KRbMg3GeP4 [P2], +2.4% strain applied along the [001] axis by GGA-PBEsol -> atomic volume 24.9 A^3/atom
GaTaO4 (gallium tantalate) [Cmmm] by SevenNet-l3i5 (machine-learned potential) -> atomic volume 11.3 A^3/atom
SrLa2O4 [Cmcm] by r2SCAN meta-GGA -> atomic volume 17.4 A^3/atom
Nb2Pt [I4/mcm], 6 GPa by GGA-PBEsol -> atomic volume 16.9 A^3/atom
MgSiAsP [I212121] by DFT-LDA -> atomic volume 21.6 A^3/atom
Hg4RhNi [I4/mmm] by HISS -> atomic volume 20.4 A^3/atom
Er2O2S [P-3m1] by HSE06 hybrid DFT -> atomic volume 16.1 A^3/atom
PbSnSTe [C2/m] by DFT-LDA -> atomic volume 27.8 A^3/atom
ordered Cd0.5Hg0.5Se [I-42d] by r2SCAN meta-GGA -> atomic volume 29.2 A^3/atom
beta-tin [I41/amd], ε_biax = +1.2% in the (100) plane by GFN1-xTB (tight binding) (remark: doubtful) -> atomic volume 21.4 A^3/atom [measured: unstrained Sn (I41/amd): volume = 27.05 Å³/atom (diffraction)]
Zr3IrZnNiAl3 [P-6] by r2SCAN meta-GGA -> atomic volume 16.8 A^3/atom
ordered Ge0.2Si0.8 [R-3m] by r2SCAN meta-GGA -> atomic volume 20.6 A^3/atom
Ag2HgGeSe4 [I-42m] by GGA-PBEsol -> atomic volume 25.8 A^3/atom
Cu2SnS2Te [Imm2], 12 GPa by GGA-PBEsol -> atomic volume 19.3 A^3/atom
ordered Hg0.25Zn0.75S [Cm] by Stillinger-Weber (force field) -> atomic volume 21.2 A^3/atom
Ti2NbAl5 [Pmmm] by DFT-LDA -> atomic volume 15.3 A^3/atom
PtCu2 [P-62m] by MACE-MPA-0 (machine-learned potential) -> atomic volume 13.7 A^3/atom
LaZr2CoIr [Cmcm] by r2SCAN+rVV10 -> atomic volume 21.2 A^3/atom
SrCa2In3Bi6 [C2/m] by r2SCAN meta-GGA -> atomic volume 30.1 A^3/atom
TlAlPAs [P3m1] by DFT-LDA -> atomic volume 24.4 A^3/atom
ZrWV2 [Fm-3m] by DFT-LDA -> atomic volume 15.1 A^3/atom
D019 Fe3Sn [P63/mmc], +2.4% biaxial strain in the (0001) plane by SCAN -> atomic volume 14.4 A^3/atom [measured: unstrained Fe3Sn (P63/mmc): volume = 13.98 Å³/atom (diffraction)]
Co2Al2Si [P-3m1], +2% uniaxial strain along [0001] by GGA-PBEsol -> atomic volume 12.8 A^3/atom
HfGeTe [P4/nmm] by HSE06 hybrid DFT -> atomic volume 21.2 A^3/atom [measured: volume = 21.22 Å³/atom (diffraction)]